Computed values

DFT-HSE06 predicts that a (100) film of MgRuGa (about 10 Å thick (on the ordered crystal's own axes), with Al for the outermost Ga) has a work function of 4.23 eV.

DFT-r2SCAN gives ErFe₂B₂ (No. 139) (remark: doubtful) an atomic volume of 11.3 Å³/atom. Measurements on it find a volume of 11.60 Å³/atom (diffraction).